## half-Heusler ScAuSn (space group F-43m)
vdW-DF-C09 results
remark: doubtful: it includes the strain energy of another functional's geometry
energy of formation: -0.75 eV/atom

## Al2SeS (space group P3m1), 2D sheet, 2 layers
DFT-LDA results
ionization energy: 5.97 eV

## LaGeSn(100) (space group I-4m2), 4.3 Å film
GGA-PBE results
density of states within about 0.2 eV of the Fermi level: 0.650 states/eV per atom

## CaN2 (space group I4/mmm)
rSCAN results
density of states within about 0.4 eV of the Fermi level: 0.454 states/eV per atom

## V2TaB6 (space group R-3m)
rev-vdW-DF2 results
energy of formation: -0.72 eV/atom

## NaAg4Cl5 (space group P-1)
B3LYP results
calculated band gap: 3.18 eV

## antifluorite dilithium selenide, As-for-Se substitution (As_Se), 1 in 16
r²SCAN results
remark: doubtful
mean distance from the doped site to its 8 nearest neighbours: 2.595 Å

## Ge2SSe (space group P2_1/m), 2D sheet, 3 layers
r²SCAN results
calculated smallest direct gap: 1.414 eV
expt.: bulk Ge2SSe (alloy, Pnma): smallest direct gap = 1.38 eV (polarised absorption and photoreflectance)

## CdSnSeTe(11-20) (space group R3m), 6.4 Å film
r²SCAN results
electron affinity: 3.42 eV

## Pb5S4Se(100) (space group Immm), 4.3 Å film
PET-OMAD-S (machine-learned potential) results
surface energy: 0.27 J/m2

## GeSiO4(100) (space group Cmmm), 12.3 Å film
GGA-PBE results
electron affinity: 5.42 eV

## TiHf2N3 (space group P-3m1)
PET-MAD-S 1.6 (machine-learned potential) results
energy of formation: -1.93 eV/atom

## MnFe6 (space group C2/m), (100) surface, 13.1 Å film
GGA-PBEsol results
work function: 4.40 eV

## Pd (space group Fd-3m), (001) surface, 4.8 Å film
GGA-PBEsol results
density of states within about 0.2 eV of the Fermi level: 1.948 states/eV per atom

## LiSc (space group P4/mmm)
AM05 results
volume: 21.5 Å³/atom

## TiVO4 (space group Cmmm)
GGA-PBE results
net moment: 0.17 μB/atom

## orthorhombic nickel monogermanide(100) (space group Pnma), 10.6 Å film
WC results
work function: 4.57 eV

## HfZrTiN3 (space group Imm2)
revPBE results
remark: doubtful: it includes the strain energy of another functional's geometry
energy of formation: -1.73 eV/atom

## aluminum orthoniobate (AlNbO4) (space group Cmmm), (100) surface, 9.5 Å film
GGA-PBEsol results
work function: 6.58 eV

## titanium monosilicide (TiSi) (space group Cmmm), (010) surface, 4.1 Å film
GGA-PBE results
remark: doubtful: it includes the strain energy of another functional's geometry
surface energy: 1.01 J/m2

## Sb2Se3, I substituting for Se (site 1 of 3) in a sheet, 5.56% I
DFT-LDA results
remark: doubtful
electron affinity: 4.59 eV

## SiGe (space group Amm2), Al-for-Si substitution (Al_Si) (next to 4 Ge), under -1.2% of biaxial strain in the (100) plane ({110} on the underlying cubic axes), 6.25% Al
mBJ results
calculated widest gap near the Fermi level: 0.876 eV
calculated gap between filled and empty levels: 0.000 eV
expt.: Si0.5Ge0.5 (alloy, amorphous): optical gap = 1.43 eV (film, hydrogenated a-Si,Ge:H, about 50 at.% Ge, magnetron sputtered, Tauc plot)

## chalcopyrite beryllium silicon nitride (space group I-42d), neutral H at an interstitial site (H_i), 32-atom cell
GGA-PBEsol results
calculated widest gap near the Fermi level: 2.747 eV
calculated gap between filled and empty levels: 0.000 eV

## Heusler Ni2MnGe
GGA-PBEsol results
lattice constant a: 5.715 Å
density: 8.716 g/cm³
mean distance to the nearest neighbour: 2.475 Å
shortest distance between two atoms: 2.475 Å
expt.: a = 5.822 Å (L2_1 Heusler, cubic, 300 K, x-ray diffraction)

## CaCN2 (space group R-3m), (11-20) surface, 7.4 Å film
PBE0@PBE results
calculated band gap: 4.72 eV

## Sb2SeTe2, 2D sheet
r²SCAN results
remark: doubtful
electron affinity: 4.60 eV

## Li3Bi (space group P63/mmc)
GGA-PBEsol results
lattice constant a: 4.763 Å
lattice constant c: 8.463 Å

## zinc-blende GaAs (space group F-43m), (110) surface, 16.1 Å film
HSEsol results
electron affinity: 3.87 eV
expt.: electron affinity = 4.07 eV (single crystal, (110) face, photoelectric threshold minus gap)

## rock-salt tantalum(IV) carbide(110), 9.4 Å film
RPBE results
work function: 3.79 eV
expt.: TaC (Fm-3m): work function = 3.8 eV

## ZnLi7Si4 (space group R-3m), far pair
DFT-LDA results
density of states within about 0.4 eV of the Fermi level: 0.205 states/eV per atom

## fluorite-type cobalt disilicide, Pd-for-Co substitution (Pd_Co), 1 in 8
r²SCAN results
remark: doubtful: it includes the strain energy of another functional's geometry
substitution energy: 0.60 eV

## L11 PdPt(11-20) (space group R-3m), 8.4 Å film
PET-OMat-S (machine-learned potential) results
surface energy: 1.81 J/m2